Simulation summary

1. La2AsTe in P4/mmm: HSE density of states within about 0.2 eV of the Fermi level 0.304 states/eV per atom, mean Fermi velocity 8.330 10⁵ m/s
2. KGaSi in P63/mmc: BEEF-vdW hole mass (harmonic mean over directions) 0.131 m_e, shear modulus (Hill average) 24.16 GPa, Young's modulus (Hill average) 57.82 GPa, elastic constant C11 105.3 GPa, elastic constant C12 23.39 GPa
3. ordered Hg0.2Cd0.8Se in I-4, no. 82: GGA-PBEsol formation energy -0.49 eV per atom
4. Co2RhNi3Cd6 intermetallic in Immm, no. 71: v2-sregTM net magnetic moment 0.24 μB per atom
5. LaLuScCd3 intermetallic in I4/mmm, no. 139: HSE formation energy -0.33 eV per atom
6. rubidium gold hydride Rb2AuH5 in I4mm, no. 107: GGA-PBEsol volume 19.3 Å³ per atom
7. C4SiTi2V in P3m1, no. 156, -0.5% [11-20] uniaxial strain: r²SCAN volume 11.9 Å³ per atom
8. beryllium magnesium cadmium telluride BeMgCd2Te4 in P-42m, no. 111: TASK hole mass (harmonic mean over directions) 0.396 m_e
9. CCsP in R3m, no. 160: r²SCAN density 2.340 g/cm³, mean distance to the nearest neighbour 2.146 Å, lattice constant a 5.247 Å, lattice constant c 15.70 Å, mean distance from the Cs site to its 3 nearest neighbours 3.264 Å
10. 3R-niobium diselenide, +1% equibiaxial strain in (0001), other strain components zero: BEEF-vdW (remark: without LO-TO splitting) highest zone-center phonon frequency 266 cm⁻¹
11. zirconium niobium carbide Zr2NbC3 in I4/mmm, no. 139: HSE computed band gap 0.00 eV
12. α-titanium in P6_3/mmc, no. 194: r²SCAN computed band gap 0.00 eV [measured: band gap 0 eV (a metal, no gap)]
13. SrZnC2O6 in R-3: HSE bulk modulus 91 GPa
14. sodium rhodium telluride NaRhTe2 in R-3m, no. 166: PBEsol0 computed band gap 1.26 eV
15. Al6N3PAs2 in P31m: GGA-PBEsol elastic Debye temperature 498.4 K
16. rhombohedral C6Ca: r2SCAN+SOC volume 10.3 Å³ per atom
17. HfZr2 intermetallic in P6/mmm, no. 191: HISS computed band gap 0.00 eV [measured: HfZr2 (phase not stated): band gap 0 eV (a metal, no gap)]
18. Fe3GaSi2 in P6/mmm: HSE12 net magnetic moment 0.00 μB per atom
19. BrScTe in C2/m, no. 12: rVV10 lowest optical phonon at the zone centre (negative if imaginary) 31.38 cm⁻¹
20. SrAl2O4 in P6322, on the lattice of BaAl2O4: MACE-MPA-0 (machine-learned potential) (remark: without LO-TO splitting) highest zone-center phonon frequency 945 cm⁻¹
21. Ba4Y3LuO10 in Cm, -3% biaxial strain in the (010) plane, other dimensions held: r²SCAN lowest optical phonon at the zone centre (negative if imaginary) 78.72 cm⁻¹, mean electronic relative permittivity 3.800, long-wavelength refractive index (mean over directions) 1.950
22. PtSSe5Sn2 in P3m1, no. 156: LDA (VWN) (remark: doubtful: the gap is so narrow that the bands may be crossed or inverted) computed band gap 0.02 eV
23. Hg2Se4TeZn3 in R3m, no. 160, -1% (0001) biaxial strain: SevenNet-l3i5+D3(BJ) (machine-learned potential) lowest optical phonon at the zone centre (negative if imaginary) 17.59 cm⁻¹
24. InLi2S3SeY in Pm, no. 6: GGA-PBEsol mean electron effective mass 0.41 electron masses
25. CaYS2 in P4/mmm: r²SCAN volume 21.8 Å³ per atom
26. AlAs2Ga3P2 in R3m, no. 160, +1% (11-20) biaxial strain: r²SCAN lattice constant a 3.959 Å, lattice constant c 38.93 Å, density 4.255 g/cm³, mean distance to the nearest neighbour 2.404 Å, shortest distance from Al to its first shell of neighbours 2.387 Å, longest distance from Al to its first shell of neighbours 2.441 Å
27. Br2Li5N in Immm, no. 71, +2.25% [010]/[100] shear strain: DFT-LDA computed band gap 2.12 eV
28. Mg2C3 in C2/m, +1.5% biaxial strain in the (100) plane: DFT-LDA (remark: without LO-TO splitting) highest zone-center phonon frequency 1747 cm⁻¹
29. beryllium zinc telluride BeZnTe2 in Pmc2_1, no. 26: evGW@r2SCAN computed band gap 2.88 eV
30. tin platinum telluride SnPt3Te8 in C2/m, no. 12: rVV10 formation energy -0.28 eV per atom
31. cobalt zinc silicide CoZnSi in P2_1/m, no. 11: GGA-PBEsol density 6.342 g/cm³, mean distance to the nearest neighbour 2.303 Å, lattice constant a 4.515 Å, lattice constant b 3.819 Å, lattice constant c 4.905 Å, β of the conventional cell 109.3 °
32. NiAg5 in Cmmm, -0.75% biaxial strain in the (001) plane: r²SCAN longest distance from Ag to its first shell of neighbours 2.907 Å, strain normal to the (001) plane 1.122 %